| crystal | symmetry | system | method | remark | result | observed |
|---|---|---|---|---|---|---|
| Li2InGaSe4 | No. 82 | uniaxially strained by +3% along [001] | DFT-r2SCAN | - | mean strain normal to the load axis -1.236 % | - |
| NbSbP2O10 | No. 99 | - | DFT-PBEsol | - | static dielectric constant ε_0 12.2 | - |
| HgP2 | No. 33 | uniaxially strained by -0.75% along [001] | optB88-vdW | - | volume per atom 23.3 A^3/atom | - |
| CdZn3S3Te | No. 156 | - | DFT-HSE06 | - | lowest zone-center optical phonon frequency (negative if imaginary) 40.49 cm⁻¹ | - |
| CdSiN2 | No. 122 | - | ωB97X | - | calculated VBM–CBM gap 8.02 eV | - |
| Al3BN2P2 | No. 115 | - | MACE-MPA-0 (machine-learned potential) | - | arithmetic mean of the Voigt and Reuss shear moduli 70.18 GPa; modulus of elasticity (Hill average) 177.5 GPa; elastic stiffness constant C11 215.9 GPa; elastic stiffness constant C12 50.61 GPa; elastic stiffness constant C13 100.4 GPa; elastic stiffness constant C33 200.2 GPa | - |
| CaSc2SnO6 | R3 | - | DFT-PBEsol | - | static dielectric constant ε_0 15.7 | - |
| LaAuN | No. 129 | - | optPBE-vdW | - | elastic stiffness constant C33 174.1 GPa; elastic stiffness constant C44 44.83 GPa; Poisson's ratio (Hill) 0.295; longitudinal sound velocity v_l (polycrystalline) 4.111 km/s; transverse sound velocity v_t of the polycrystalline aggregate 2.217 km/s; elastic Debye temperature θ_D 277.3 K | - |
| BaPt2Au4 | No. 139 | - | DFT-PBEsol | - | lowest zone-center optical phonon frequency (negative if imaginary) 45.75 cm⁻¹; e-ph resistivity at room temperature (I ∥ ab) 16.42 uOhm cm; ρ_c (phonon-limited, 300 K) 45.69 uOhm cm; electron-phonon coupling strength λ 0.273; conduction-electron mean free path at room temperature 10.51 nm | - |
| Ag3In3TeSe5 | No. 8 | - | DFT (LDA) | - | enthalpy of formation -0.30 eV atom⁻¹ | - |
| Cd2HgZnS4 | No. 160 | uniaxially strained by +3% along [1-100] | evGW0@r2SCAN | - | calculated min. direct gap 1.476 eV | - |
| CdHgSTe | No. 6 | - | BEEF-vdW | - | calculated VBM–CBM gap 0.00 eV | - |
| orthorhombic MgSiN2 | Pna21 | - | DFT-r2SCAN | - | lowest zone-center optical phonon frequency (negative if imaginary) 223.3 cm⁻¹; ⟨ε_∞⟩ 4.074; long-wavelength index of refraction (isotropic average) 2.018 | - |
| MgZn5S4Se2 | No. 156 | (0001) biaxial strain, ε = +1% | DFT-r2SCAN | - | lowest zone-center optical phonon frequency (negative if imaginary) 36.50 cm⁻¹; ⟨ε_∞⟩ 5.383; long-wavelength index of refraction (isotropic average) 2.320; Δn (n_e − n_o) -0.019 | - |
| Hf2S (dihafnium sulfide) | No. 194 | - | r2SCAN-L | - | electronic density of states near the Fermi level (within about 0.2 eV) 0.448 states/eV per atom | - |
| AgInSb2 | No. 25 | - | DFT-r2SCAN | - | electronic density of states near the Fermi level (within about 0.2 eV) 0.486 states/eV per atom; Fermi velocity averaged over the Fermi surface 8.192 10⁵ m/s | - |
| Cd2SbAsS4Br2 | No. 8 | - | DFT-PBEsol | - | hole effective mass (harmonic mean over directions) 0.974 m₀; largest normal-mode wavenumber at the simulation cell's Brillouin-zone center 354.5 cm⁻¹ | - |
| Ti3Ir2Pd | No. 123 | - | DFT (LDA) | - | electronic density of states near the Fermi level (within about 0.2 eV) 1.151 states/eV per atom | - |
| TaNi6In | P4/mmm | - | MACE-MPA-0 (machine-learned potential) | without LO-TO splitting | maximum zone-center phonon frequency (no LO-TO splitting) 244 cm⁻¹ | - |
| ZrGa2In | No. 123 | - | DFT-PBEsol | - | volume per atom 18.5 A^3/atom | - |
| NaHS | I4/m | -1.2% biaxial strain in the (001) plane | DFT-r2SCAN | without LO-TO splitting | maximum zone-center phonon frequency (no LO-TO splitting) 2496 cm⁻¹ | - |
| Ba2Mg2Bi2O | No. 194 | - | PET-OMat-S (machine-learned potential) | - | elastic stiffness constant C44 26.38 GPa; Poisson's ratio (Hill) 0.259; longitudinal sound velocity v_l (polycrystalline) 3.213 km/s; transverse sound velocity v_t of the polycrystalline aggregate 1.832 km/s; elastic Debye temperature θ_D 193.5 K | - |
| FeSi (iron monosilicide) | No. 221 | (110) biaxial strain, ε = -2% | DFT-r2SCAN | - | Fermi velocity averaged over the Fermi surface 1.456 10⁵ m/s; E_strain 13.12 meV per atom; average in-plane stress (σ_xx + σ_yy)/2 (tensile > 0) -11.02 GPa | - |
| CsCdTlF4 | No. 107 | - | r2SCAN+D3(BJ) | without LO-TO splitting | maximum zone-center phonon frequency (no LO-TO splitting) 422 cm⁻¹ | - |
| Ba2LaSbO6 | No. 148 | - | DFT-PBEsol | - | lowest zone-center optical phonon frequency (negative if imaginary) 36.44 cm⁻¹ | - |
| CuBS2 | P21 | - | DFT-HSE06 | - | calculated VBM–CBM gap 1.83 eV | CuBS2 (I-42d): optical gap = 3.61 eV (at an unstated temperature, by diffuse reflectance, on a powder) |
| Nb4AsP3 | C2 | -0.75% biaxial strain in the (001) plane | PET-OMat-S (machine-learned potential) | without LO-TO splitting | maximum zone-center phonon frequency (no LO-TO splitting) 389 cm⁻¹ | - |
| Pd4Si3Ge | Pm | - | DFT-PBEsol | - | volume per atom 14.9 A^3/atom | - |
| AgCuMnSiTe4 | No. 82 | - | DFT-r2SCAN | without LO-TO splitting | maximum zone-center phonon frequency (no LO-TO splitting) 338 cm⁻¹ | - |
| Cu3P2 (tricopper diphosphide) | No. 115 | - | BEEF-vdW | - | electronic density of states near the Fermi level (within about 0.2 eV) 0.417 states/eV per atom | - |
| CoSn2 (cobalt distannide) | No. 140 | uniaxially strained by +1.5% along [110] | DFT-r2SCAN | - | electronic density of states near the Fermi level (within about 0.2 eV) 0.447 states/eV per atom; E_strain 2.294 meV per atom; uniaxial tensile stress (negative in compression) 2.717 GPa | - |
| Ge5Si2C | Cmm2 | at 8 GPa | DFT-r2SCAN | - | lattice constant a 7.327 Å; lattice constant b 7.375 Å; lattice parameter c 5.190 Å; calculated density 5.108 g/cc; mean nearest-neighbour distance 2.122 Å; distance from carbon to the closest atom in its first coordination shell 1.959 Å | - |